face-centered cubic Al / vdW-DF-C09 / elastic constant C44: 37.72 GPa; vs experiment: C44 = 28.2 GPa (fcc, 298 K)
lithium niobate-type MgTiO3 / MACE-MPA-0 (machine-learned potential) / elastic constant C44: 63.44 GPa / Poisson's ratio (Hill average): 0.290 / longitudinal speed of sound in a polycrystal: 8.247 km/s / transverse speed of sound in a polycrystal: 4.486 km/s / elastic Debye temperature: 678.4 K; vs experiment: MgTiO3 (R-3): Debye temperature = 687 K (from elastic constants, from the density and sound velocities measured by Liebermann); MgTiO3 (ilmenite structure, R-3): longitudinal speed of sound = 8.38 km/s (polycrystal), transverse speed of sound = 4.49 km/s (polycrystal)
trigonal Ba3O2Se (space group P-3m1) / SevenNet-0 (machine-learned potential) / elastic constant C44: 30.00 GPa / Poisson's ratio (Hill average): 0.316 / longitudinal speed of sound in a polycrystal: 3.941 km/s / transverse speed of sound in a polycrystal: 2.043 km/s / elastic Debye temperature: 228.6 K
rhombohedral ordered ZnSe0.5Te0.5 (space group R-3m) / MACE-MPA-0 (machine-learned potential) / elastic constant C44: 29.10 GPa / Poisson's ratio (Hill average): 0.294 / longitudinal speed of sound in a polycrystal: 3.833 km/s / transverse speed of sound in a polycrystal: 2.069 km/s / elastic Debye temperature: 247.3 K
cubic TaN / DFT-PBE / elastic constant C44: 47.85 GPa / Poisson's ratio (Hill average): 0.355 / longitudinal speed of sound in a polycrystal: 5.603 km/s / transverse speed of sound in a polycrystal: 2.657 km/s / elastic Debye temperature: 403.1 K
trigonal Hf3TaNb2C6 (space group P-3m1) / PET-MAD-S 1.6 (machine-learned potential) / elastic constant C44: 204.0 GPa
tetragonal ordered In0.8Ga0.2Sb (space group I-4m2) / DFT-PBE / elastic constant C44: 26.24 GPa / Poisson's ratio (Hill average): 0.272 / Vickers hardness (empirical estimate): 3.083 GPa / longitudinal speed of sound in a polycrystal: 3.482 km/s / transverse speed of sound in a polycrystal: 1.950 km/s / elastic Debye temperature: 197.2 K
cubic AuZn (space group Pm-3m), lattice parameters set to CuZn values / RPBE / elastic constant C44: 117.0 GPa / Poisson's ratio (Hill average): 0.412
trigonal Pd5NiTe6 (space group P-3m1) / PET-OMat-S (machine-learned potential) / elastic constant C44: 19.45 GPa / Poisson's ratio (Hill average): 0.391 / longitudinal speed of sound in a polycrystal: 3.678 km/s / transverse speed of sound in a polycrystal: 1.556 km/s / elastic Debye temperature: 188.5 K
TaNbW2 (space group F-43m) / DFT-PBE / elastic constant C44: 62.38 GPa / Poisson's ratio (Hill average): 0.360 / longitudinal speed of sound in a polycrystal: 4.658 km/s / transverse speed of sound in a polycrystal: 2.178 km/s / elastic Debye temperature: 284.6 K
trigonal PbZnTe2 (space group P3m1) / optB88-vdW / elastic constant C44: -4.76 GPa
tetragonal PtPdNi2 (space group I4/mmm) / EAM (force field) / elastic constant C44: 89.66 GPa / Poisson's ratio (Hill average): 0.372 / longitudinal speed of sound in a polycrystal: 4.485 km/s / transverse speed of sound in a polycrystal: 2.022 km/s / elastic Debye temperature: 290.5 K